DFT results

At the PBEsol level, the (001) face of MgAg2 in Cmcm, no. 63 (4.8 Å thick film) shows a computed electronic band gap of 0.00 eV.

At the HSE06@PBE level, a 2D sheet of WMoS2Te2 in Cm, no. 8 (1 monolayer) shows a computed electronic band gap of 1.55 eV.

At the r2SCAN+rVV10 level, HfPtS4 in P2/m, no. 10 shows a computed electronic band gap of 0.84 eV.

At the PBEsol level, the (10-10) face of RuCo in P-3m1, no. 164 (4.6 Å thick film) shows a computed electronic band gap of 0.00 eV.

At the LDA level, the (11-20) face of Bi-I (9.1 Å thick film) shows a computed electronic band gap of 0.00 eV. Experimentally, bulk Bi (R-3m) has a smallest direct gap of 0.01 eV (semimetal, gap at L point, approximate).

According to PBEsol, the (010) surface of alpha-V2O5 in Pmmn (5.8 Å film) has a computed electronic band gap of 1.59 eV. Experimentally, bulk V2O5 (orthorhombic layered (Pmmn)) has an optical gap of 2.38 eV (optical reflectance).

At the PBE level, Ga2NAs in P3m1, no. 156 shows a computed electronic band gap of 0.00 eV.

According to PBE, the (110) face of Zr5CN4 in I4/mmm, no. 139 (4.6 Å thick film) has a computed electronic band gap of 0.00 eV.

According to HSE06@PBE, In4Se3S in Pmn21 has a computed electronic band gap of 1.11 eV.

At the GLLB-SC level, CdAs2O6 in P-31m, no. 162 shows a computed electronic band gap of 4.01 eV.

According to HSE06@PBE, a (100)-oriented film of Y2O3 (roughly 11 Å in thickness, outermost O sites occupied by Se) has a computed electronic band gap of 2.38 eV.

According to PBEsol, SnSiGe2 in R3m, no. 160 has a computed electronic band gap of 0.00 eV.